DFT results

Calculations on 3C-SiC in F-43m (+0.5% biaxial strain in the (111) plane) with GFN1-xTB (tight binding) yield a lowest optical phonon frequency at Γ (imaginary shown as negative) of 675.9 1/cm.
Calculations on L12 AgPt3 with rVV10 yield a lowest optical phonon frequency at Γ (imaginary shown as negative) of 113.5 1/cm.
With PBEsol, we obtain for AlIn3NAs3 in Pmm2, no. 25 (under 2 GPa pressure) a lowest optical phonon frequency at Γ (imaginary shown as negative) of 30.40 1/cm.
Calculations on TiSi2-type TiGe2 with LDA yield a lowest optical phonon frequency at Γ (imaginary shown as negative) of 92.49 1/cm.
Calculations on AlB2P2As in Imm2, no. 44 (under 2.5 GPa pressure) with r2SCAN yield a lowest optical phonon frequency at Γ (imaginary shown as negative) of 123.9 1/cm.
With PBEsol, we obtain for Sn2Ge2SSe3 in R3m (remark: doubtful: it relaxed to a cell whose proportions differ from the given one's by over 8%) a lowest optical phonon frequency at Γ (imaginary shown as negative) of 29.10 1/cm.
Calculations on SnPb5S5Se in P3m1, no. 156 (under biaxial strain of +1.2% in the (0001) plane) with PET-MAD-S 1.6 (machine-learned potential) yield a lowest optical phonon frequency at Γ (imaginary shown as negative) of 18.14 1/cm.
Calculations on chalcopyrite CuAlS2 in I-42d with HISS yield a lowest optical phonon frequency at Γ (imaginary shown as negative) of 83.96 1/cm.
Calculations on Al2SSe2 in Cc, no. 9 (under biaxial strain of +1% in the (010) plane) with r2SCAN yield a lowest optical phonon frequency at Γ (imaginary shown as negative) of 73.15 1/cm, an average high-frequency dielectric constant of 4.943 and a static refractive index n(0) averaged over directions of 2.223.
With r2SCAN, we obtain for Sn2Pb2S3Se in R-3m, no. 166 (ε_[0001] = -3%, uniaxial) a lowest optical phonon frequency at Γ (imaginary shown as negative) of -55.38 1/cm.
With HISS, we obtain for ScTlF6 in R-3, no. 148 (under 5 GPa pressure) a lowest optical phonon frequency at Γ (imaginary shown as negative) of 89.85 1/cm.
With HSE06, we obtain for K2YO6I in Fm-3m a lowest optical phonon frequency at Γ (imaginary shown as negative) of 112.7 1/cm.
With PBEsol, we obtain for Mg5SSe4 in I4/mmm (+0.75% biaxial strain in the (001) plane) a lowest optical phonon frequency at Γ (imaginary shown as negative) of 63.89 1/cm, an average high-frequency dielectric constant of 6.405, a static refractive index n(0) averaged over directions of 2.531 and a n_e − n_o of -0.016.
Calculations on GaIn2PSb2 in I-4m2, no. 119 with PBEsol yield a lowest optical phonon frequency at Γ (imaginary shown as negative) of 41.33 1/cm.
Calculations on B11 TiAu in P4/nmm (+2.4% uniaxial strain along [001]) with PBEsol yield a lowest optical phonon frequency at Γ (imaginary shown as negative) of 102.0 1/cm.
Calculations on GaMo6Ti in Amm2, no. 38 with PET-OMat-S (machine-learned potential) yield a lowest optical phonon frequency at Γ (imaginary shown as negative) of 119.0 1/cm.
With r2SCAN, we obtain for VBaAsO6 in P312, no. 149 a lowest optical phonon frequency at Γ (imaginary shown as negative) of -76.49 1/cm, an average high-frequency dielectric constant of 4.381 and a static refractive index n(0) averaged over directions of 2.093.
Calculations on TiNb2SiC4 in P3m1, no. 156 ([1-100]–[0001] shear strain: +4.5%) with PBEsol yield a lowest optical phonon frequency at Γ (imaginary shown as negative) of 81.74 1/cm.
With PBEsol+D3(BJ), we obtain for Na2CdBr4 in Cmmm a lowest optical phonon frequency at Γ (imaginary shown as negative) of 48.04 1/cm, an average high-frequency dielectric constant of 3.413 and a static refractive index n(0) averaged over directions of 1.847.
Calculations on La2InCd in P4/mmm with HSE06 yield a lowest optical phonon frequency at Γ (imaginary shown as negative) of 76.63 1/cm.
With PBEsol, we obtain for MoMgO4 in I4_1/a, no. 88 a lowest optical phonon frequency at Γ (imaginary shown as negative) of 116.8 1/cm, an average high-frequency dielectric constant of 4.614, a static refractive index n(0) averaged over directions of 2.148 and a n_e − n_o of 0.012. In experiments on MoMgO4 (C2/m), the refractive index is 1.84 (powder, at 589 nm, greatest principal value, grain immersion in white light).
With rVV10, we obtain for Sn3SSe5 in P3m1, no. 156 a lowest optical phonon frequency at Γ (imaginary shown as negative) of 20.77 1/cm.
With PET-OMat-S (machine-learned potential), we obtain for GaRhRuNb in F-43m, no. 216 a lowest optical phonon frequency at Γ (imaginary shown as negative) of 131.2 1/cm.
Calculations on Cu7Au in Fm-3m, no. 225 with GFN1-xTB (tight binding) yield a lowest optical phonon frequency at Γ (imaginary shown as negative) of 63.99 1/cm.